{"formula": "zinc-blende ZnS", "case": "under biaxial strain of +3% in the (001) plane, other dimensions fixed", "observed": "unstrained ZnS (F-43m): electron mass = 0.2 m_e (infrared cyclotron resonance in pulsed fields)", "xc": "DFT (PBE)", "conduction-band effective mass [mₑ]": 0.17}
{"formula": "rock-salt BaS", "sg": "#225", "xc": "DFT (PBE)", "conduction-band effective mass [mₑ]": 0.44}
{"formula": "C2 Si1 Ti1", "sg": "#156", "xc": "WC", "remark": "doubtful", "conduction-band effective mass [mₑ]": 0.27}
{"formula": "Li1 Sb1 Te2", "sg": "#166", "xc": "DFT (PBEsol)", "conduction-band effective mass [mₑ]": 0.15}
{"formula": "delafossite CuAlO2", "sg": "#166", "xc": "DFT (PBE)", "conduction-band effective mass [mₑ]": 0.66}
{"formula": "InGaAlAs3", "sg": "Imm2", "xc": "DFT (PBE)", "remark": "doubtful: the gap is so narrow that the bands may be inverted", "conduction-band effective mass [mₑ]": 0.02}
{"formula": "HfSiO4", "sg": "I41/amd", "xc": "DFT (PBEsol)", "remark": "doubtful", "conduction-band effective mass [mₑ]": 9.19}
{"formula": "rock-salt CsCl", "sg": "#225", "xc": "PW91", "conduction-band effective mass [mₑ]": 0.41}
{"formula": "Cd1 Mg1 S3 Zn1", "sg": "#156", "xc": "DFT (PBE)", "conduction-band effective mass [mₑ]": 0.19}
{"formula": "B1 LiCl", "xc": "DFT (r2SCAN)", "conduction-band effective mass [mₑ]": 0.48}
{"formula": "α-GeTe", "sg": "#160", "xc": "SCAN", "conduction-band effective mass [mₑ]": 0.09}
{"formula": "Au1 Cs1", "sg": "#221", "xc": "WC", "conduction-band effective mass [mₑ]": 0.20}
{"formula": "rock-salt CsF", "case": "P = 4 GPa", "xc": "DFT (PBEsol)", "conduction-band effective mass [mₑ]": 0.55}
{"formula": "Li3Sb", "sg": "Fm-3m", "case": "-1.6% uniaxial strain along [110]", "xc": "DFT (PBEsol)", "remark": "doubtful: the result may have an error that comes from the set-up or the analysis", "conduction-band effective mass [mₑ]": 0.37}
{"formula": "K2Te", "sg": "Fm-3m", "case": "-1% uniaxial strain along [001]", "xc": "SCAN", "conduction-band effective mass [mₑ]": 0.31}
{"formula": "rock-salt BaTe", "sg": "Fm-3m", "case": "+1% biaxial strain in the (001) plane", "xc": "revPBE", "remark": "doubtful", "conduction-band effective mass [mₑ]": 0.29}